Simulation summary

compound  space group  system  method  remark  result  experiment
TiSi  -  (001) film, ≈10-Å-thick layer  PBE  -  E$_{vac}$ − E$_{F}$ 4.08 eV  -
Cs$_{2}$HgO$_{2}$  I4/mmm, tetragonal  neutral vacant oxygen site, -2% biaxial (001) strain, 25-atom supercell, elemental reference states  PBEsol+D3  -  formation enthalpy 2.46 eV  -
CaCd$_{3}$Ge  P4/nmm, tetragonal  -  PBEsol  -  ρ 6.472 g/cm^3; avg. NN distance r$_{NN}$ 2.800 angstrom; lattice parameter along the a axis 6.177 angstrom; lattice constant c 6.051 angstrom; average nearest-neighbor distance around Ge (CN = 5) 2.722 angstrom  -
Ga₆InAlSb₆As₂  Imm2  -  PET-MAD-S 1.6 (machine-learned potential)  -  polycrystalline longitudinal elastic wave velocity v$_{l}$ 4.062 km s⁻¹; polycrystalline transverse sound velocity 2.303 km s⁻¹; Θ$_{D}$ (elastic) 250.4 K  -
Ni$_{3}$Al  Fm$\bar{3}$m, cubic  -  PBE  -  average DOS within approximately ±0.4 eV of the Fermi level 0.941 states/eV per atom  -
Sc3SN2  Immm  -  PBEsol  -  average DOS within approximately ±0.4 eV of the Fermi level 0.223 states/eV per atom; energy relative to the composition-weighted average of ScS and ScN in their Fm$\bar{3}$m forms 110.9 meV/atom  -
CsKCd2Cl6  Fm-3m  -  revPBE+D3(BJ)  -  formation energy -1.69 eV/atom  -
PtNiSi$_{2}$  Pmn2$_{1}$, orthorhombic  -  PBE  -  lattice parameter along the a axis 3.514 angstrom; b 5.405 angstrom; lattice constant c 5.848 angstrom; ρ 9.267 g/cm^3; avg. NN distance r$_{NN}$ 2.366 angstrom; shortest interatomic contact 2.361 angstrom  -
thortveitite (Sc$_{2}$Si$_{2}$O$_{7}$)  C2/m, monoclinic  silicon-site antimony, on 1 of 6 sublattice sites  PBEsol  doubtful: it includes the strain energy of another functional's geometry  substitutional energy 6.80 eV  -
CaFe2Si4O12  C2  N substituting for O (site 5 of 6), 1 in 24  r2SCAN  not the ground state  substitutional energy 4.66 eV  -
Sn2GeSi  Cm  -  PBEsol  without LO-TO splitting  highest phonon wavenumber at q = 0 (without LO–TO splitting) 250 1/cm  -
FeNi$_{2}$LiAl$_{2}$  Pm, monoclinic  -  MACE-MPA-0 (machine-learned potential)  -  compression modulus 108 GPa  -
ordered Ge$_{0.5}$Si$_{0.5}$O$_{2}$  Pmn2$_{1}$, orthorhombic  -  MACE-MPA-0+D3(BJ) (machine-learned potential)  -  formation energy -2.37 eV/atom  -
Ge3Si  R3m  As substituting for Si, 1 in 7  LDA  doubtful  substitutional energy 0.60 eV  -
Sc$_{4}$YN$_{5}$  C2/m, monoclinic  (100) surface plane, film thickness 18.8 Å  r2SCAN  -  EA 3.33 eV  -
2H-GaP  -  (10$\bar{1}$0) surface plane, film thickness 10.1 Å  HSE06@PBE  -  calculated smallest direct gap 2.236 eV  GaP (P63mc): band gap 2.19 eV (nanostructure, film, 10 K, photoluminescence excitation)